HSE06@PBE gives α-gallium trifluoride a calculated band gap E$_{g}$ of 7.33 eV. When it is measured, the band gap is 9.8 eV. PET-OMat-S (machine-learned potential) predicts that CsO$_{3}$Cl (space group #62) (under biaxial strain of +1.2% in the (001) plane) has a mean atomic volume of 24.6 Å³/atom. Experimentally, unstrained CsO3Cl (R3m) has a volume of 19.67 Å³/atom (298 K, diffraction). DFT (PBEsol) predicts that CdZnW2O8 (space group P2) (+1.2% uniaxial strain along [100]) has a unit-cell parameter a of 4.896 Å, a b of 5.814 Å, a lattice constant c of 4.988 Å, a crystal density of 7.879 g/cm^3, a ⟨d$_{NN}$⟩ of 1.896 Å and a shortest Zn–neighbor distance in the first coordination shell of 2.056 Å. r2SCAN+D3(BJ) gives Ca$_{2}$SbTaO$_{6}$ (space group #87) (2 GPa) a hole effective mass (harmonic mean over directions) of 0.363 mₑ. HSE06+D3(BJ) gives In$_{7}$As$_{3}$PSb$_{3}$ (space group #1) a calculated lowest direct bandgap of 0.159 eV. DFT (PBE) predicts that MnP-type nickel monosilicide (sheared by +3.38% between the [100] and [010] axes) has a ⟨d$_{NN}$⟩ of 2.286 Å, a shortest Si–neighbor distance in the first coordination shell of 2.286 Å and a longest Si bond length in the first coordination shell of 2.706 Å. GLLB-SC gives Ruddlesden-Popper Sr2ZrO4 (space group I4/mmm) (remark: doubtful) an average electron effective mass of 0.64 mₑ. RPBE predicts that MnCuTe2 (space group P-3m1) has a mean atomic volume of 23.8 Å³/atom. PET-OMat-S (machine-learned potential) gives Sc$_{6}$C$_{5}$N (space group #12) a softest optical mode frequency at q = 0 (negative if unstable) of 187.8 1/cm. HSE06@PBE gives SnMgS2 (space group I4mm) a calculated band gap E$_{g}$ of 1.71 eV. PET-OMat-S (machine-learned potential) predicts that rock-salt GeS (space group Fm-3m) has a mean atomic volume of 20.1 Å³/atom. As measured, GeS (Pnma) has a volume of 20.48 Å³/atom (diffraction). DFT (PBE) predicts that SnGe$_{2}$Se$_{2}$Te (space group #71) has a mean atomic volume of 26.1 Å³/atom. DFT (r2SCAN) gives W$_{2}$MoO$_{9}$ (space group #65) a longest O bond length in the first coordination shell of 1.908 Å. DFT (r2SCAN) gives divanadium carbide (V$_{2}$C) (space group #227) (remark: without LO-TO splitting) a highest Γ-point phonon frequency of 742 1/cm. revPBE+D3(BJ) predicts that Ba$_{2}$SbI (space group #123) (under biaxial strain of +0.8% in the (001) plane) has a softest optical mode frequency at q = 0 (negative if unstable) of 33.38 1/cm. HSE06@PBE gives SiP2O7 (space group P63/m) a calculated lowest direct bandgap of 7.883 eV. PET-OMat-S (machine-learned potential) gives Ti3AlC (space group Pm-3m) a softest optical mode frequency at q = 0 (negative if unstable) of 225.9 1/cm. rev-vdW-DF2 gives MoSSe (space group #187) (+3% [11$\bar{2}$0] uniaxial strain) an average electron effective mass of 0.62 mₑ. PET-OMat-S (machine-learned potential) predicts that C14 ScFe$_{2}$ (space group #194) (under biaxial strain of -3% in the (10$\bar{1}$0) plane) has an energy difference ΔE with respect to the unstrained lattice of 16.70 meV/atom and an average in-plane stress (σ$_{xx}$ + σ$_{yy}$)/2 (tensile > 0) of -6.827 GPa. DFT (PBE) gives KYO2 (space group R-3m) a softest optical mode frequency at q = 0 (negative if unstable) of 100.6 1/cm, an orientationally averaged electronic relative permittivity ε$_{r}$,∞ of 3.557, a zero-frequency electronic refractive index (directional average) of 1.886 and a n$_{e}$ − n$_{o}$ of -0.148. DFT (LDA) gives ilmenite cadmium metastannate (+2.4% [0001] uniaxial strain) an average electron effective mass of 0.15 mₑ. DFT (PBE) gives V$_{2}$Mn$_{2}$Co$_{11}$Ge$_{5}$ (space group #166) an E$_{f}$ of -0.21 eV/atom. MACE-MPA-0 (machine-learned potential) gives Pd$_{2}$Ni$_{2}$SiGe$_{3}$ (space group #6) a G$_{VRH}$ of 50.26 GPa and an E$_{Hill}$ of 133.2 GPa. DFT (PBE) predicts that CaCd$_{2}$ (space group #139) has a softest optical mode frequency at q = 0 (negative if unstable) of 88.62 1/cm.